First-principles data

HSE06 hybrid DFT gives rhombohedral gallium aluminum arsenide (Ga₄Al₃As₇) (space group R3, No. 146) a calculated band gap of 2.00 eV.

GGA-PBEsol predicts that monoclinic Cd₃SnSi₂O₈ (space group C2/m, No. 12) (at the lattice parameters of Mg₃SnSi₂O₈) has a median energy of the optical transitions of 7.134 eV.

SevenNet-0+D3(BJ) (machine-learned potential) predicts that orthorhombic ordered Ba₀.₅Sr₀.₅ZrO₃ (space group Amm2, No. 38) (+1% equibiaxial strain in (100)) has an energy relative to the unstrained cell of 2.914 meV/atom and a mean in-plane stress, positive in tension of 3.027 GPa.

HSEsol gives tetragonal intermetallic TaCo₃ (space group I4/mmm, No. 139) (at the lattice parameters of TaIr₃) (remark: doubtful: the cell isn't fully relaxed) a magnetic moment of 0.86 μB per atom.

GAM gives orthorhombic Si₁₃C (space group Imm2, No. 44) a formation energy of 0.13 eV per atom.

DFT-LDA predicts that monoclinic intermetallic RePd₆Au₂ (space group C2/m, No. 12) has a density of states within about 0.2 eV of the Fermi level of 1.161 states/eV per atom.

MACE-MPA-0 (machine-learned potential) gives L12 TiPd3 (space group Pm-3m) a formation energy of -0.64 eV per atom. Measurements on TiPd3 (P63/mmc) find a formation enthalpy of -260 kJ/mol.

PET-MAD-S 1.6 (machine-learned potential) predicts that SnSi8C (space group R3m) has a bulk modulus of 88 GPa.

PET-OMAD-S (machine-learned potential) gives LuCu2Si (space group Cmcm) (remark: without LO-TO splitting) a highest zone-center phonon of 333 cm⁻¹.

GGA-PBEsol predicts that tetragonal intermetallic TiCoCu (space group P4/nmm, No. 129) has a formation energy of -0.21 eV per atom.

GFN1-xTB (tight binding) gives rhombohedral titanium nickel sulfide (Ti₃NiS₆) (space group R3̄, No. 148) (under uniaxial strain of -1.5% in the [11̄00] direction) (remark: doubtful: it relaxed to a cell whose proportions differ from the given one's by over 8%) a volume of 17.0 Å³ per atom. Measurements on unstrained Ti3NiS6 (R-3) find a volume of 16.95 Å³/atom (diffraction).

GGA-PBEsol gives HfAuGeSi (space group P4/nmm) (on the lattice of HfCuGeSi) a density of states within about 0.2 eV of the Fermi level of 0.366 states/eV per atom.

r2SCAN-L predicts that rhombohedral Sb₂Te₃ (space group R3̄c, No. 167) has a reflectance at 589 nm of 66.13 %, a refractive index at 589 nm of 3.834, an extinction coefficient at 589 nm of 4.681, a refractive index at 193 nm of 1.091 and an extinction coefficient at 193 nm of 1.496. When Sb2Te3 (trigonal, R-3m) is measured, the refractive index is 9.

RPA@r2SCAN predicts that ScIrCoB2 (space group I-4m2) has a formation energy of -0.61 eV per atom.

GGA-PBEsol gives tetragonal Li₂MgGeTe₄ (space group I4̄, No. 82) an elastic Debye temperature of 154.3 K.

MACE-MPA-0 (machine-learned potential) gives orthorhombic intermetallic ZrTi₂MoZn₂ (space group Cmmm, No. 65) (under uniaxial strain of -1.5% in the [001] direction) a volume of 16.7 Å³ per atom.

r2SCAN+D3(BJ) gives monoclinic C₂₂H₁₄N₂ (space group P2₁/c, No. 14) (external pressure of 3 GPa) (remark: without LO-TO splitting) a highest zone-center phonon of 3557 cm⁻¹.

r2SCAN+D4 gives orthorhombic GaB₃N₄ (space group Imm2, No. 44) (external pressure of 6 GPa) an electron effective mass of 0.43 electron masses.

GGA-PBEsol gives β-Fe₂PO₅ (remark: not the ground state) a volume of 11.2 Å³ per atom. Measurements on it find a volume of 11.13 Å³/atom (17 K, diffraction).

GGA-PBEsol gives monoclinic cesium iridium sulfide (Cs₄IrS₄) (space group C2/m, No. 12) (remark: not the ground state) a magnetic moment of 0.33 μB per atom.

r2SCAN meta-GGA gives rhombohedral magnesium lead sulfide (Mg₃Pb₄S₇) (space group R3̄m, No. 166) (external pressure of 1.5 GPa) (remark: doubtful: the gap is so narrow that the bands may be crossed or inverted) a calculated band gap of 0.14 eV.

r2SCAN meta-GGA predicts that tetragonal intermetallic NpCu₄Al₈ (space group I4/mmm, No. 139) (+3% equibiaxial strain in (001)) (remark: doubtful: the result may have an error that comes from the set-up or the analysis) has a largest spin moment on one atom of 3.826 μB.

SevenNet-l3i5 (machine-learned potential) gives trigonal Ta₃Si₅C₈ (space group P3m1, No. 156) a lowest optical phonon at the zone centre (negative if imaginary) of 39.83 cm⁻¹.

r2SCAN meta-GGA predicts that monoclinic cesium calcium manganese telluride (Cs₂CaMn₂Te₄) (space group C2/m, No. 12) (+2.4% equibiaxial strain in (010)) (remark: doubtful) has a hole mass (harmonic mean over directions) of 0.613 m_e.